Computed values

Within G0W0 from r2SCAN, triclinic Bi14MoO24 [P1] is found to have an electrons' onset of fast impact ionisation by G0W0 of 6.81 eV, a computed band gap by G0W0, as the ionisation rates use it of 4.37 eV, a holes' onset of fast impact ionisation by G0W0 of 6.8 eV and a lifetime of electrons 15 eV above the conduction bottom by G0W0 of 0.86 fs.
When ZrSiO4 (I41/amd) is measured, the band gap is 6.5 eV (body-centred tetragonal, approximate experimental value). Within G0W0 from r2SCAN, ZrSiO4 [I41/amd] is found to have an electrons' onset of fast impact ionisation by G0W0 of 10.3 eV, a holes' onset of fast impact ionisation by G0W0 of 17.7 eV, a lifetime of electrons 15 eV above the conduction bottom by G0W0 of 1.69 fs and a computed band gap by G0W0, as the ionisation rates use it of 7.30 eV.
Experiment gives HfSe2 (P-3m1) a band gap of 1.13 eV (1T octahedral layered). 1T-HfSe2 [P-3m1] was studied in G0W0 from r2SCAN, where its electrons' onset of fast impact ionisation by G0W0 equals 5.25 eV, its computed band gap by G0W0, as the ionisation rates use it equals 1.49 eV, its holes' onset of fast impact ionisation by G0W0 equals 3.8 eV and its lifetime of electrons 15 eV above the conduction bottom by G0W0 equals 0.55 fs.
Experimentally, BiNbO4 (Pnna) has a band gap of 3.08 eV (powder, diffuse reflectance). Within G0W0 from r2SCAN, bismutocolumbite (BiNbO4) is found to have an electrons' onset of fast impact ionisation by G0W0 of 7.16 eV, a computed band gap by G0W0, as the ionisation rates use it of 4.65 eV, a holes' onset of fast impact ionisation by G0W0 of 8.3 eV and a lifetime of electrons 15 eV above the conduction bottom by G0W0 of 1.05 fs.
tetragonal Li2ZnSiSe4 [I-42m] was studied in G0W0 from r2SCAN, where its electrons' onset of fast impact ionisation by G0W0 equals 8.04 eV, its computed band gap by G0W0, as the ionisation rates use it equals 3.60 eV, its holes' onset of fast impact ionisation by G0W0 equals 7.1 eV and its lifetime of electrons 15 eV above the conduction bottom by G0W0 equals 0.76 fs.
In the lab, Ga0.75Al0.25As (alloy, F-43m) shows a band gap of 1.81 eV (film, 300 K, direct, reflectivity). luzonite Ga3AlAs4 [P-43m] was studied in G0W0 from r2SCAN, where its electrons' onset of fast impact ionisation by G0W0 equals 5.63 eV, its computed band gap by G0W0, as the ionisation rates use it equals 1.90 eV, its holes' onset of fast impact ionisation by G0W0 equals 5.0 eV and its lifetime of electrons 15 eV above the conduction bottom by G0W0 equals 0.52 fs.
Within G0W0 from r2SCAN, HgInGa3As4S [R3m] is found to have an electrons' onset of fast impact ionisation by G0W0 of 5.86 eV, a computed band gap by G0W0, as the ionisation rates use it of 0.46 eV, a holes' onset of fast impact ionisation by G0W0 of 4.5 eV and a lifetime of electrons 15 eV above the conduction bottom by G0W0 of 0.56 fs.
Within G0W0 from r2SCAN, orthorhombic CdVO3Cl [Pnma] is found to have an electrons' onset of fast impact ionisation by G0W0 of 8.89 eV, a computed band gap by G0W0, as the ionisation rates use it of 4.61 eV, a holes' onset of fast impact ionisation by G0W0 of 13.8 eV and a lifetime of electrons 15 eV above the conduction bottom by G0W0 of 1.37 fs.
In experiments on Nb2O5 (phase not stated), the band gap is 3.4 eV (n-type). N-Nb2O5 was studied in G0W0 from r2SCAN, where its electrons' onset of fast impact ionisation by G0W0 equals 9.07 eV, its computed band gap by G0W0, as the ionisation rates use it equals 3.46 eV, its holes' onset of fast impact ionisation by G0W0 equals 16.1 eV and its lifetime of electrons 15 eV above the conduction bottom by G0W0 equals 1.41 fs.
Within G0W0 from r2SCAN, orthorhombic SrCdS2 [Pnma] is found to have an electrons' onset of fast impact ionisation by G0W0 of 7.52 eV, a computed band gap by G0W0, as the ionisation rates use it of 3.10 eV and a lifetime of electrons 15 eV above the conduction bottom by G0W0 of 0.60 fs.
triclinic WSb14O24 [P1] was studied in G0W0 from r2SCAN, where its electrons' onset of fast impact ionisation by G0W0 equals 7.4 eV, its computed band gap by G0W0, as the ionisation rates use it equals 5.09 eV, its holes' onset of fast impact ionisation by G0W0 equals 8.2 eV and its lifetime of electrons 15 eV above the conduction bottom by G0W0 equals 0.92 fs.
Within G0W0 from r2SCAN, MgAl2Se4 [R-3m] is found to have an electrons' onset of fast impact ionisation by G0W0 of 7.9 eV, a computed band gap by G0W0, as the ionisation rates use it of 2.88 eV, a holes' onset of fast impact ionisation by G0W0 of 12.3 eV and a lifetime of electrons 15 eV above the conduction bottom by G0W0 of 0.68 fs.